Calculated properties

With MACE-MPA-0 (machine-learned potential), we obtain for Hf₅Fe₄Al (P4/mmm) a stiffness matrix element C44 of 65.32 GPa, a Poisson's ratio (Hill) of 0.299, a longitudinal wave velocity of the polycrystalline aggregate of 4.247 km/s, a polycrystalline shear wave velocity of 2.275 km/s and an elastic-constant Debye temperature TD of 299.4 K.
Calculations on Fe₃NiSi₄ (R3) (external pressure of 7.5 GPa) with PBEsol yield a relative volume change of -2.994 %.
With r2SCAN, we obtain for VCrC (P-31m) (at the lattice parameters of VCrN) a DOS near EF (about ±0.4 eV) of 0.655 states/eV per atom.
Calculations on Sr2PdAl (R3m) with PBEsol (remark: without LO-TO splitting) yield a highest-frequency Γ mode without LO–TO splitting of 284 cm^-1.
Calculations on C (C2/m) (-0.5% uniaxial strain along [100]) with vdW-DF2 yield an average volume per atom of 6.3 A^3/atom. In experiments on unstrained C (Fd-3m), the volume is 5.67 Å³/atom (303 K, diffraction).
With PET-OMat-S (machine-learned potential), we obtain for PdPt2Ni4 (C2/m) (remark: without LO-TO splitting) a highest-frequency Γ mode without LO–TO splitting of 252 cm^-1.
With PBEsol, we obtain for Nb₂NiBi (P2₁/m) a bulk modulus B of 147 GPa.
With HSE06, we obtain for BAl6P2As5 (Imm2) (+1% biaxial strain in the (001) plane, other dimensions held) a theoretical energy gap of 1.45 eV.
With PBEsol, we obtain for LaAu4Al3 (P4/mmm) a theoretical energy gap of 0.00 eV.
Calculations on Ge₅Te₆ (R-3m) ((0001) in-plane biaxial strain of +2%) with r²SCAN+rVV10 yield an average volume per atom of 27.4 A^3/atom.
With PBEsol+DMFT, we obtain for Cr (Im-3m) (-1% biaxial strain in the (001) plane) a max. long-lived d moment (PM state) of 0.119 μ_B, an instantaneous d-shell moment (maximum over sites) of 1.918 μ_B and a mass enhancement m*/m of 1.230.
Calculations on MgScTi₄Co₆ (I4/mmm) (external pressure of 15 GPa) with CHGNet 0.3.0 (machine-learned potential) yield an average volume per atom of 12.4 A^3/atom.